Simulation summary

| Compound | Space group | System | Method | Remark | Total (electronic + ionic) dielectric constant | experimental value |
|---|---|---|---|---|---|---|
| rhombohedral SrSnSe2 | R-3m | - | PBEsol | doubtful | 33 | - |
| CuAl4InO8 | R3m | - | r2SCAN+D3(BJ) | doubtful | 9 | - |
| CsRbAuCl | R3m | - | r2SCAN+D4 | - | 6 | - |
| orthorhombic InCl | Cmcm | - | PBEsol | doubtful | 47 | - |
| trigonal RbLiGeF6 | P312 | - | PBEsol | - | 5 | - |
| Sr3Ga3Ge2SbO14 | P321 | +3% biaxial strain in the (0001) plane | r2SCAN | - | 14 | - |
| rhombohedral BaB2PbO6 | R-3 | +3% biaxial strain in (10-10), no Poisson relaxation | r2SCAN | - | 13 | - |
| orthorhombic Mg2Cd3S4Se | Imm2 | +1.5% biaxial strain in (001), no Poisson relaxation | PBEsol | - | 9 | - |
| rhombohedral Bi2Te3 | R-3c | - | r2SCAN+D4 | doubtful | 98 | Bi2Te3 (phase not stated): static permittivity = 290 (in the basal plane, 15 K) |
| trigonal CsTiO6Cl | P312 | under biaxial strain of +1.2% in the (0001) plane | PBEsol | doubtful | 16 | - |
| orthorhombic Sr3BrCl5 | Amm2 | - | r2SCAN | - | 9 | - |
| monoclinic AlSiP | Cm | - | r2SCAN+D3(BJ) | - | 10 | - |
| hexagonal KScTe2 | P63/mmc | with the lattice vectors of RbScTe2 | PBEsol | doubtful | 18 | - |
| MgCd2HgS4 | I-42m | - | r2SCAN | - | 10 | - |
| rhombohedral InAlO3 | R32 | - | PBEsol | - | 13 | - |
| tetragonal TaAsO5 | P4/nmm | ε_[110] = -2.4%, uniaxial | r2SCAN | - | 14 | - |
| trigonal Sc2SSeH2 | P-3m1 | - | PBEsol | doubtful | 21 | - |
| monoclinic K2CaCl4 | C2/m | under biaxial strain of -1% in the (010) plane | r2SCAN | - | 6 | - |
| cubic LiNbOsSn | F-43m | - | PBEsol | - | 45 | - |
| monoclinic YLuO4 | C2/m | - | PBEsol | - | 11 | - |
| Sc6YGaO12 | R-3 | - | r2SCAN | - | 15 | - |
| BeZn3SeS3 | Pmm2 | - | r2SCAN+D3(BJ) | - | 8 | - |
| beta-Lu2Si2O7 | - | - | r2SCAN+D3(BJ) | - | 8 | - |
| SrIn2O4 | Pnma | +1.6% biaxial strain in the (001) plane | r2SCAN | - | 14 | unstrained SrIn2O4 (Pnma): static permittivity = 11.2 (polycrystal, infrared reflectivity) |